Simulation summary

Q: What does rev-vdW-DF2 give for Ge4SSeTe2 in R3m (-1.5% biaxial strain in the (0001) plane)?
A: The calculated band gap is 0.30 eV.

Q: What does r2SCAN+rVV10 give for ScSb3STe5 in R3m?
A: The calculated band gap is 0.53 eV.

Task: estimate the M11 result for Cd5 S2 Te4 Zn1 in P3m1.
Answer: calculated band gap 5.47 eV

Q: What does BEEF-vdW give for Cd4SSe2Te in R3m (+2% biaxial strain in the (10-10) plane)?
A: The calculated band gap is 0.00 eV.

Experimentally, SiP (Cmc21) has a band gap of 1.71 eV.
Task: estimate the HSE06+D3(BJ) result for SiP in P-3m1.
Answer: calculated band gap 1.02 eV

Task: estimate the r²SCAN result for ordered In0.75Al0.25N in Cm (with the lattice vectors of Ga3AlN4) (remark: doubtful: the gap is so narrow that the bands may be crossed or inverted).
Answer: calculated band gap 0.11 eV

Task: estimate the PBEsol result for O1 Se1 Si1 in I212121.
Answer: calculated band gap 2.43 eV

Task: estimate the BEEF-vdW result for Ba4CoCuAg2N2 in I4/mmm.
Answer: calculated band gap 0.00 eV

Q: What does HSE06 give for Ag1 Au1 Ba2 O4 in C2/m?
A: The calculated band gap is 2.14 eV.

Q: What does HSE06 give for Ag3 Bi6 Ni2 Pt1 in R-3 (-1% (0001) biaxial strain)?
A: The calculated band gap is 0.00 eV.

Task: estimate the QSGW result for F6 Mg1 Pb1 in R-3.
Answer: calculated band gap 9.13 eV

Task: estimate the DD-PBE0 result for Pt2 S4 Se2 Sn1 in P3m1 (uniaxial strain ∥ [1-100]: +3%, transverse dimensions constant).
Answer: calculated band gap 0.71 eV

Task: estimate the WC result for Au3In in Pmmn.
Answer: calculated band gap 0.00 eV

Q: What does r2SCANh give for Br6 Cs2 Pb1 in Fm-3m?
A: The calculated band gap is 1.29 eV.

Q: What does DD-r2SCANH give for Ga2 Mg1 O6 Si1 in R3?
A: The calculated band gap is 7.21 eV.

In the lab, unstrained CdSnO3 (ilmenite, R-3) shows a band gap of 3.07 eV.
Task: estimate the HSE06 result for ilmenite-type cadmium metastannate (-2.4% (10-10) biaxial strain).
Answer: calculated band gap 2.83 eV

Task: estimate the HSE06 result for Zr3V2Zn in P4/mmm (on the lattice of Zr3Ti2Zn).
Answer: calculated band gap 0.00 eV

Q: What does HSE06 give for B1 Ga3 N2 P2 in P-4m2?
A: The calculated band gap is 1.09 eV.

Task: estimate the HSE06 result for Au1 In1 Sb2 in Pmm2 (remark: doubtful: it relaxed to a cell whose proportions differ from the given one's by over 8%).
Answer: calculated band gap 0.00 eV

Task: estimate the PBEsol result for ordered W0.5Mo0.5N in Amm2.
Answer: calculated band gap 0.00 eV

Q: What does HSE03 give for Cu2 La1 Mg2 in I4/mmm (with the lattice vectors of Mg2LaPt2)?
A: The calculated band gap is 0.00 eV.

Task: estimate the DD-r2SCANH result for HfGeO4 in Cmmm (at 5 GPa).
Answer: calculated band gap 4.33 eV

Q: What does HISS give for Ag2 Rb2 Se4 Ti1 in C222?
A: The calculated band gap is 2.38 eV.

Q: What does DD-r2SCANH give for Ba2 H2 S1 in P-3m1 (under 6 GPa)?
A: The calculated band gap is 3.82 eV.